Computed values

PBEsol+DMFT gives Al5Co2IrNiRu in Amm2, #38 a largest screened d-shell local moment in the paramagnetic phase of 0.199 Bohr magnetons, a maximum short-time (τ = 0) d-shell moment of 1.345 Bohr magnetons and a mass enhancement m*/m of 1.319.
DD-r2SCANH gives C6H4BBrO2 in C2/c, #15 (-1.5% (001) biaxial strain) a computed bandgap of 6.41 eV.
DFT-PBEsol gives HfMnIrRh in F-43m a computed bandgap of 0.00 eV.
MVS predicts that Ca3N6W2 in I4/mmm, #139 (ε_biax = +2% in the (001) plane, all other strains zero) has a computed bandgap of 0.00 eV.
DFT-PBEsol gives AlFeReRu in F-43m, #216 (at the lattice parameters of MnRuFeAl) a mean NN distance of 2.499 angstrom and a Re-site bond length averaged over the 8 nearest neighbours of 2.499 angstrom.
AM05 gives Co2La6Pd in P-31m, #162 (P-31m-type order, 33% pairs of dissimilar atoms) a mean density of states in a window of roughly ±0.4 eV centred on E_F of 1.096 states/eV per atom.
DFT-r2SCAN gives BaNi4O8 in R-3m, #166 a net spin moment of 0.15 μB per atom.
DD-PBE0 gives C18H10Cl2O2S2 in P-1, #2 (under uniaxial strain of +0.75% in the [100] direction) a computed E_g^dir of 2.951 eV. Experiment gives unstrained C18H10Cl2O2S2 (P-1) an optical gap of 2.08 eV (295 K, optical spectroscopy).
PET-OMat-S (machine-learned potential) predicts that HfNNb in P4/nmm, #129 has a lowest zone-center optical phonon frequency (negative if imaginary) of 117.1 cm-1.
DFT-HSE06 gives Mg2LaBiO6 in R3 (R3 order with 100% unlike pairs) an a-axis lattice constant of 5.481 angstrom, a unit-cell parameter c of 14.51 angstrom, a mass per unit volume of 6.500 g cm⁻³ and a mean NN distance of 2.083 angstrom.
DFT-r2SCAN predicts that B2 BrCs has a CBM effective mass of 0.32 m_e.
r2SCAN+D3(BJ) gives CF4 in Cmc21 an atomic volume of 12.2 Å³/atom. When CF4 (C2/c) is measured, the volume is 13.28 Å³/atom (diffraction).